Experimentally, ZnMgO2 (alloy, P63mc) has a band gap of 4.5 eV (film). According to HSE06@PBE, ZnMgO2 [P3m1] (+0.8% biaxial strain parallel to (0001)) has a computed energy band gap of 3.4 eV.
According to HSE06@PBE, hexagonal K2CO3 has a computed energy band gap of 5.1 eV.
At the DFT-LDA level, SnTiPb2O6 [P4mm] (uniaxial strain ∥ [001]: -1.2%) shows a computed energy band gap of 2.4 eV.
At the HSE06 hybrid DFT level, GeHfO4 [Cmmm] shows a computed energy band gap of 3.4 eV.
According to LDA (VWN), AuSbO2 [R-3m] has a computed energy band gap of 0.0 eV.
According to GW (G₀W₀@LDA), GaScYN3 [P3m1] has a computed energy band gap of 1.8 eV.
According to DFT (PBE), Hg2Cd2SeTe3 [R3m] (+0.75% biaxial strain parallel to (0001)) has a computed energy band gap of 0.0 eV.
At the r2SCAN+D3(BJ)-ATM+SOC level, Al2GaInN4 [P-6m2] (at a pressure of 2 GPa) shows a computed energy band gap of 1.9 eV.
According to DFT (PBEsol), NiPtCoFe3 [P4mm] (-0.5% biaxial strain parallel to (001)) has a computed energy band gap of 0.0 eV.
According to HSE06@PBE, AlBiO3 [R3m] (+1% biaxial strain parallel to (0001)) has a computed energy band gap of 4.0 eV.
According to DFT (PBE), GaAgK2F6 [Fm-3m] has a computed energy band gap of 2.1 eV.
At the LAK level, ScAlN2 [C2/m] (+1.6% biaxial strain in the (010) plane) shows a computed energy band gap of 1.5 eV.
According to DFT (PBE), Ge3Si3N8 [R-3m] has a computed energy band gap of 2.7 eV.
According to r2SCAN meta-GGA, Sn8Ge7C [F-43m] has a computed energy band gap of 0.0 eV.
When Ga0.5In0.5P (CuPt-ordered, R3m) at ambient pressure is measured, the band gap is 1.85 eV (298 K, ordered alloy, smallest gap observed). At the DFT (PBEsol) level, CuPt-ordered InGaP2 [R3m] (at 0.5 GPa) shows a computed energy band gap of 0.7 eV.
According to RPBE, SnGe [Fmmm] (shear strain of +0.75% between the [010] and [100] directions) has a computed energy band gap of 0.0 eV.
According to vdW-DF-cx, Sn3TiO8 [I-42m] has a computed energy band gap of 1.5 eV.
According to rev-vdW-DF2, MoTiC [P3m1] (+2.4% biaxial strain parallel to (10-10)) has a computed energy band gap of 0.0 eV.
At the vdW-DF2 level, IrRu2TiO8 [P2/m] (uniaxial strain ∥ [100]: +0.8%) shows a computed energy band gap of 0.0 eV.
In the lab, TiZrO4 (alloy, Pbcn) shows a band gap of 3.65 eV (diffuse reflectance at room temperature). According to DFT (PBE), TiZrO4 [Pmn21] has a computed energy band gap of 3.4 eV.
At the DFT-LDA level, VTiGe2Si2 [F222] (uniaxial strain ∥ [100]: +1.6%) shows a computed energy band gap of 0.0 eV.
At the PBE0@PBE level, As3N5 [Imm2] (+1.2% biaxial strain in the (100) plane) shows a computed energy band gap of 3.1 eV.
According to AM05, Ti3Zr2Ba2O12 [R-3] (uniaxial strain ∥ [11-20]: +4.5%) has a computed energy band gap of 2.8 eV.
According to HSE06@PBE, Sn2Ge2Se3Te [Pm] (+1.6% [010] uniaxial strain, lateral dimensions fixed) has a computed energy band gap of 0.8 eV.
According to optB88-vdW, Zn5Pt3 [Pmm2] has a computed energy band gap of 0.0 eV.
At the PW91 level, TiSnSr2O6 [P4/mmm] shows a computed energy band gap of 1.9 eV.
Experiment gives unstrained TaScBa2O6 (Fm-3m) a band gap of 4.66 eV (powder, diffuse reflectance). At the B3LYP level, TaScBa2O6 [Pmm2] (uniaxial strain ∥ [100]: +3%) shows a computed energy band gap of 2.8 eV.
According to DFT (PBE), Nb6CN2 [P-3m1] (-3% biaxial strain parallel to (0001)) has a computed energy band gap of 0.0 eV.
At the r2SCANh level, ZnMg5Se6 [Cmmm] shows a computed energy band gap of 1.7 eV.
In experiments on unstrained Bi2Se3 (trigonal layered, R-3m), the band gap is 0.2 eV (optical measurement). At the PBE+D3(BJ) level, Bi2Se3 [Pnma] (-4.5% biaxial strain parallel to (010)) shows a computed energy band gap of 0.6 eV.
At the AM05 level, LiBS2 [R3m] (at a pressure of 4 GPa) shows a computed energy band gap of 0.7 eV.
Experimentally, AlN (F-43m) has a band gap of 5.34 eV (zincblende). At the DFT-LDA level, cubic AlN [F-43m] shows a computed energy band gap of 3.3 eV.